Computed values

Ti3VO8 (P-4m2, tetragonal), 2.5 GPa | GGA-PBE | lattice constant a 3.773 Å | lattice constant c 9.521 Å | density 3.951 g/cm³ | mean distance to the nearest neighbour 1.927 Å | shortest distance from V to its first shell of neighbours 1.915 Å | longest distance from V to its first shell of neighbours 1.942 Å
AlInGa2O6 (P-3m1, trigonal) | GW (G0W0@PBE) | calculated smallest direct gap 3.580 eV
InGaAlP3 (Imm2, orthorhombic), biaxially strained by -2% in the (001) plane | GGA-PBE | lowest optical phonon at the zone centre (negative if imaginary) 73.14 cm⁻¹ | mean electronic relative permittivity 9.903 | long-wavelength refractive index (mean over directions) 3.147
KLaSn2O6 (Cmmm, orthorhombic), keeping the KLaTi2O6 lattice | PBE0 | calculated smallest direct gap 6.402 eV
NaCuCdTe2 (P-4m2, tetragonal) | PBE+D3(BJ)+SOC (remark: doubtful: it includes the strain energy of another functional's geometry) | formation energy -0.23 eV per atom
LaScO3 (lanthanum scandate) (P2/m, monoclinic) | GGA-PBEsol (remark: without LO-TO splitting) | highest zone-center phonon 596 cm⁻¹
CeNiSn (P63/mmc, hexagonal), 0.5 GPa | GGA-PBEsol | volume 21.0 Å³ per atom; vs experiment: CeNiSn (Pnma) at ambient pressure: volume = 21.77 Å³/atom (diffraction)
MoTe2 (molybdenum ditelluride), isolated sheet, +1.2% in-plane biaxial strain | HSE06@PBE | calculated smallest direct gap 1.626 eV
GaBP2 (P3m1) | GGA-PBE | calculated smallest direct gap 0.961 eV
MgZn2O3 (P63mc, hexagonal) | GGA-PBEsol | electron effective mass 0.21 electron masses
In4AsSb3 (P-4m2, tetragonal) | PET-MAD-S 1.6 (machine-learned potential) | formation energy -0.26 eV per atom
moissanite-6H (silicon carbide), (11-20) biaxial strain, ε∥ = +2.4%, ε⊥ = 0 | r²SCAN+D4 | calculated band gap 2.18 eV; vs experiment: unstrained SiC (6H, P63mc): band gap = 3.0 eV (300 K)
fluorite-type nickel disilicide | LDA | density 4.948 g/cm³ | mean distance to the nearest neighbour 2.322 Å | lattice constant a 5.362 Å | mean distance from the Ni site to its 8 nearest neighbours 2.322 Å; vs experiment: density = 4.83 g/cm³ (cubic, 298 K), a = 5.395 Å (fluorite)
WTiGe2 (Pmm2), -0.75% uniaxial strain along [001] | GGA-PBEsol | volume 15.3 Å³ per atom
Bi2RuFeO6 (R3), +3% biaxial strain in the (0001) plane | GGA-PBEsol (remark: doubtful) | spin polarisation near the Fermi level 38.36 %
zinc-blende InP (F-43m) | LDA | bulk modulus 71 GPa; vs experiment: bulk modulus = 72.47 GPa
In2SeS (P-6m2, hexagonal), ordered P-6m2 structure with 33% unlike-atom pairs | PBE+D3(BJ) | lattice constant a 3.956 Å | lattice constant c 16.48 Å | density 5.067 g/cm³ | mean distance to the nearest neighbour 2.598 Å
Pb2HfSnSe6 (P4/mmm, tetragonal), 2.5 GPa | PET-MAD-S 1.6 (machine-learned potential) | volume 27.1 Å³ per atom
Cs2RbTaO8 (I-42m), +2% biaxial strain in the (001) plane | LDA | energy relative to the unstrained cell 3.763 meV/atom | mean in-plane stress, positive in tension 1.726 GPa
Sn2ZrPtS4Se4, isolated sheet, uniaxial ΔL/L0 = +1.5% along the in-plane direction orthogonal to a shortest lattice vector | GGA-PBEsol | electron affinity 5.30 eV
Cd3HgTe4 (Cm, monoclinic), biaxially strained by -1.5% in the (010) plane | Stillinger-Weber (force field) | volume 33.3 Å³ per atom
Hf3SiO8 (Cmmm, orthorhombic), ordered variant in Pmmn | HSE06 | calculated band gap 4.43 eV
Y2Sc3InN6 (C2/m, monoclinic) | r²SCAN | volume 12.7 Å³ per atom
Pb5Zn3S7Se (P3m1, trigonal) | PET-OMat-S (machine-learned potential) | formation energy -0.50 eV per atom
CaSe2 (I4/mmm, tetragonal), +1% axial strain in the [001] direction | r²SCAN+rVV10 (remark: without LO-TO splitting) | highest zone-center phonon 265 cm⁻¹
Cd2SSe, sheet | HSE06 (remark: doubtful) | ionization energy 5.36 eV
AlCu (P4/mmm, tetragonal), -2.25% axial strain in the [110] direction | GGA-PBE | density of states within about 0.2 eV of the Fermi level 0.363 states/eV per atom | mean Fermi velocity 9.198 10⁵ m/s
NaLiSb2F12 (R-3m, rhombohedral) | GGA-PBE | lattice constant a 5.752 Å | lattice constant c 28.97 Å | density 3.010 g/cm³ | mean distance to the nearest neighbour 1.951 Å
Sc4GeO8 (C2/m) | LDA | volume 11.4 Å³ per atom
indium monotelluride-II, 1 GPa | PBE+SOC | volume 30.8 Å³ per atom; vs experiment: InTe (Fm-3m) at ambient pressure: volume = 29.22 Å³/atom (diffraction)
Co3Bi2P2 (C2/m, monoclinic) | WC | formation energy -0.03 eV per atom
CdZnO2 (P-4m2, tetragonal), keeping the MgZnO2 lattice | SevenNet-0 (machine-learned potential) (remark: without LO-TO splitting) | highest zone-center phonon 578 cm⁻¹